Computed values

Task: estimate the DFT (PBE) result for Y2ScInN4 (space group Pmmm, no. 47).
Answer: lattice constant a 3.390 Å, lattice constant b 4.755 Å, lattice constant c 6.759 Å, density 6.000 g/cm³, mean distance to the nearest neighbour 2.356 Å and mean distance from Y to its 6 nearest neighbours 2.389 Å

Q: What does DFT (PBEsol) give for GeSi2C2 (space group R3m, no. 160)?
A: The lattice constant a is 3.206 Å and the lattice constant c is 41.68 Å.

Q: What does DFT (r2SCAN) give for S substituting for Cl in rock-salt cesium chloride (1 in 16)?
A: The lattice constant a is 7.011 Å, the mean distance from the doped site to its 6 nearest neighbours is 3.543 Å and the change in volume per atom is 0.333 %.

Q: What does DFT (PBE) give for wurtzite CdS (space group P63mc)?
A: The lattice constant a is 4.200 Å, the lattice constant c is 6.835 Å, the density is 4.594 g/cm³, the mean distance to the nearest neighbour is 2.568 Å and the mean distance from Cd to its 4 nearest neighbours is 2.569 Å.
Measurements on CdS (P63mc) find a = 4.14, c = 6.72 Å (wurtzite, 298 K) and a density of 4.82 g/cm³ (hexagonal, 298 K).

Q: What does DFT (r2SCAN) give for Ag substituting for Mg (16-fold site) in Mg16ScAl12 (space group I-43m, no. 217) (1 in 16)?
A: The lattice constant a is 10.39 Å, the mean distance from the doped site to its 16 nearest neighbours is 3.245 Å and the change in volume per atom is -0.668 %.

Q: What does DFT (r2SCAN) give for Ba substituting for La in LaTeCl (space group P4/nmm, no. 129) (25% Ba)?
A: The lattice constant a is 4.614 Å, the lattice constant c is 8.413 Å, the mean distance from the doped site to its 9 nearest neighbours is 3.307 Å and the change in volume per atom is 3.744 %.

Q: What does PBE+D3(BJ) give for Bi substituting for Se in MoSeTe (space group P-3m1, no. 164) (1 in 8)?
A: The lattice constant a is 3.398 Å, the lattice constant c is 13.29 Å, the mean distance from the doped site to its 3 nearest neighbours is 2.836 Å and the change in volume per atom is 1.206 %.

Q: What does DFT (PBEsol) give for ScCu2InO4 (space group P-3m1)?
A: The lattice constant a is 3.256 Å and the lattice constant c is 11.44 Å.

Q: What does DFT (r2SCAN) give for Sb substituting for Te (next to 3 Cd and 1 Mn) in Cd3MnTe4 (space group Pmm2, no. 25) (1 in 16)?
A: The lattice constant a is 4.612 Å, the lattice constant b is 9.114 Å, the lattice constant c is 6.503 Å, the mean distance from the doped site to its 4 nearest neighbours is 2.767 Å and the change in volume per atom is -0.298 %.

Q: What does PBE+D3(BJ) give for InGaSe2 (space group P-6m2, no. 187)?
A: The lattice constant a is 3.900 Å and the lattice constant c is 16.30 Å.

Task: estimate the DFT (PBE) result for BeZnO2 (space group I-42d, no. 122).
Answer: lattice constant a 4.301 Å, lattice constant c 8.017 Å, density 4.764 g/cm³, mean distance to the nearest neighbour 1.754 Å and shortest distance between two atoms 1.674 Å

Q: What does PBE+D3(BJ) give for W2Mo2S3Se5 (space group P3m1, no. 156)?
A: The lattice constant a is 3.228 Å and the lattice constant c is 25.04 Å.

Task: estimate the PBE+D3(BJ) result for palladium disulfide (space group Pbca, no. 61).
Answer: lattice constant a 5.522 Å, lattice constant b 5.586 Å and lattice constant c 7.084 Å
In the lab, it shows a = 5.46, b = 5.541, c = 7.531 Å (diffraction, on the paper's own axes).

Q: What does PBE+D3(BJ) give for Zr substituting for Hf in HfPtSe3Te (space group P3m1, no. 156) (1 in 4)?
A: The lattice constant a is 3.795 Å, the lattice constant c is 11.35 Å, the mean distance from the doped site to its 6 nearest neighbours is 2.709 Å and the change in volume per atom is -0.240 %.

Q: What does DFT (PBEsol) give for GaAl4 (space group C2/m, no. 12)?
A: The lattice constant a is 9.501 Å, the lattice constant b is 2.859 Å, the lattice constant c is 6.996 Å, the density is 3.580 g/cm³, the mean distance to the nearest neighbour is 2.835 Å and the β of the conventional cell is 119.9 °.

Task: estimate the DFT (PBEsol) result for tungsten phosphide (space group P-6m2, no. 187).
Answer: lattice constant a 3.212 Å and lattice constant c 3.195 Å

Task: estimate the DFT (LDA) result for SnSi3O8 (space group Cmmm).
Answer: lattice constant a 5.986 Å, lattice constant b 6.165 Å and lattice constant c 5.632 Å

Task: estimate the DFT (r2SCAN) result for Si substituting for As (site 3 of 5) in In2Ga4As5Sb (space group P3m1, no. 156) (20% Si).
Answer: lattice constant a 4.127 Å, lattice constant c 20.62 Å, mean distance from the doped site to its 4 nearest neighbours 2.442 Å and change in volume per atom -1.317 %

Task: estimate the DFT (PBEsol) result for P substituting for Si (site 3 of 5) in Si5Ge2Sn3 (space group R3m, no. 160) (6.67% P).
Answer: lattice constant a 4.119 Å, lattice constant c 50.17 Å, mean distance from the doped site to its 4 nearest neighbours 2.449 Å and change in volume per atom -0.175 %

Q: What does DFT (LDA) give for a 2D form of Ga2SeS?
A: The lattice constant a is 3.632 Å, the mean distance to the nearest neighbour is 2.382 Å, the height between the outermost atoms is 4.680 Å and the mean distance from Se to its 3 nearest neighbours is 2.422 Å.

Q: What does PBE+D3(BJ) give for TiMoSe4 (space group P-6m2, no. 187)?
A: The lattice constant a is 3.356 Å, the lattice constant c is 12.49 Å, the density is 6.268 g/cm³, the mean distance to the nearest neighbour is 2.540 Å and the mean distance from Mo to its 6 nearest neighbours is 2.542 Å.

Q: What does DFT (PBE) give for Ag substituting for Mg in MgZnO2 (space group P-4m2, no. 115) (1 in 8)?
A: The lattice constant a is 3.321 Å, the lattice constant c is 4.517 Å, the mean distance from the doped site to its 4 nearest neighbours is 2.221 Å and the change in volume per atom is 1.713 %.

Task: estimate the DFT (PBE) result for CdZnO2 (space group P3m1, no. 156).
Answer: lattice constant a 3.443 Å and lattice constant c 5.701 Å

Q: What does DFT (r2SCAN) give for YCuAs2 (space group P4/nmm, no. 129)?
A: The lattice constant a is 3.882 Å and the lattice constant c is 9.942 Å.
As measured, it has a = 3.888, c = 9.881 Å (293 K, diffraction).

Task: estimate the DFT (PBEsol) result for AgAl (space group R-3m, no. 166).
Answer: lattice constant a 2.918 Å, lattice constant c 13.17 Å, density 6.913 g/cm³, mean distance to the nearest neighbour 2.768 Å and shortest distance between two atoms 2.768 Å

Task: estimate the DFT (r2SCAN) result for Al5InGa2P6As2 (space group P1, no. 1).
Answer: lattice constant a 7.569 Å, lattice constant b 7.573 Å and lattice constant c 7.864 Å

Task: estimate the DFT (r2SCAN) result for AuSn4 (space group C2/c, no. 15).
Answer: lattice constant a 6.585 Å, lattice constant b 11.92 Å and lattice constant c 6.486 Å

Task: estimate the DFT (r2SCAN) result for C substituting for N (site 2 of 4) in Ga5AlN6 (space group R3, no. 146) (1 in 24).
Answer: lattice constant a 5.500 Å, lattice constant c 15.55 Å, mean distance from the doped site to its 4 nearest neighbours 1.961 Å and change in volume per atom 0.491 %

Task: estimate the DFT (r2SCAN) result for fcc actinium.
Answer: lattice constant a 5.694 Å

Q: What does DFT (r2SCAN) give for MgCdS2 (space group P4/mmm)?
A: The lattice constant a is 3.782 Å and the lattice constant c is 5.354 Å.

Q: What does DFT (PBE) give for K4Sb2O5 (space group Amm2, no. 38)?
A: The lattice constant a is 6.451 Å, the lattice constant b is 3.992 Å, the lattice constant c is 18.70 Å, the density is 3.310 g/cm³, the mean distance to the nearest neighbour is 2.251 Å and the mean distance from Sb to its 2 nearest neighbours is 1.945 Å.

Task: estimate the DFT (PBEsol) result for alpha-germanium telluride (space group R3m, no. 160).
Answer: lattice constant a 4.157 Å and lattice constant c 10.44 Å
Measurements on GeTe (R3m) find a = 4.156, c = 10.663 Å (rhombohedral).